DFT results

## tetragonal Sr5O4 [I4/m, #87]
mTASK results
hole conductivity effective mass (directional harmonic mean): 0.723 m_0

## monoclinic CsAlSe2 [C2/c, #15]
r2SCAN meta-GGA results
hole conductivity effective mass (directional harmonic mean): 1.512 m_0

## triclinic Sn3Se2S4 [P-1, #2], ultrathin sheet, number of layers: 1
rev-vdW-DF2 results
hole conductivity effective mass (directional harmonic mean): 0.461 m_0

## monoclinic SrCa5Ga4P8 [C2, #5]
r2SCAN+D3(BJ) results
hole conductivity effective mass (directional harmonic mean): 0.332 m_0

## monoclinic CuMnBiSe3 [P21/m, #11]
HLE16 results
remark: not the ground state
hole conductivity effective mass (directional harmonic mean): 0.939 m_0
largest atomic spin magnetic moment: 4.567 Bohr magnetons

## hexagonal KHBr2 [P63/mmc, #194]
HSE06 hybrid DFT results
remark: doubtful
hole conductivity effective mass (directional harmonic mean): 1.476 m_0

## orthorhombic tritin tetraoxide [Pbam, #55]
r2SCAN meta-GGA results
hole conductivity effective mass (directional harmonic mean): 0.737 m_0
optical transition energy (median): 5.800 eV

## pyrochlore-type scandium pyrosilicate
r2SCAN meta-GGA results
hole conductivity effective mass (directional harmonic mean): 1.408 m_0
isotropic shear modulus μ (Hill approximation): 164.6 GPa
Hill-averaged Young's modulus: 409.7 GPa
elastic modulus C11: 533.2 GPa
elastic modulus C12: 135.0 GPa
elastic modulus C44: 144.8 GPa
expt.: Sc2Si2O7 (beta (type C), C2/m): Young's modulus = 229 GPa (ceramic, 300 K, nanoindentation)

## Sn5S8Se2 [C2/m], sheet, 1 layer
DFT-LDA results
hole conductivity effective mass (directional harmonic mean): 0.391 m_0

## monoclinic MgHgZnTe3 [Cm, #8]
DFT (PBEsol) results
hole conductivity effective mass (directional harmonic mean): 0.178 m_0
isotropic shear modulus μ (Hill approximation): 15.34 GPa
Hill-averaged Young's modulus: 41.02 GPa
Voigt-Reuss-Hill Poisson ratio ν_VRH: 0.337
aggregate compressional wave velocity V_P: 3.266 km s⁻¹

## orthorhombic AlIn3PAsSb2 [Amm2, #38]
r2SCAN meta-GGA results
remark: doubtful: the gap is so narrow that the bands may be inverted
hole conductivity effective mass (directional harmonic mean): 0.066 m_0

## monoclinic GaAlSe3 [Cc, #9]
r2SCAN meta-GGA results
remark: doubtful
hole conductivity effective mass (directional harmonic mean): 0.573 m_0